First-principles data

MACE-MPA-0 (machine-learned potential) run on TiNbC [R3m] finished: volume per atom = 14 Å^3/atom
DFT-r2SCAN run on NbTaGe [P3m1] finished: volume per atom = 18 Å^3/atom
DFT (LDA) run on PbCdO3 [R-3c] finished: volume per atom = 14 Å^3/atom
PET-OMAD-S (machine-learned potential) run on B1 rubidium chloride finished: volume per atom = 35 Å^3/atom; vs lab value: volume 35.60 Å³/atom (diffraction)
DFT-PBE run on titanium aluminide [I4_1/amd] finished: volume per atom = 16 Å^3/atom
DFT (LDA) run on K4ZnAs2 [R-3m] finished: volume per atom = 34 Å^3/atom; vs lab value: volume 36.67 Å³/atom (293 K, diffraction)
PET-OMAD-S (machine-learned potential) run on Pb3ScS4 [Pm-3m] finished: volume per atom = 24 Å^3/atom
DFT-PBE run on L12 Co3Ta [Pm-3m], -1% uniaxial strain along [001] finished: volume per atom = 12 Å^3/atom; vs lab value: unstrained Co3Ta (Pm-3m): volume 12.36 Å³/atom (diffraction)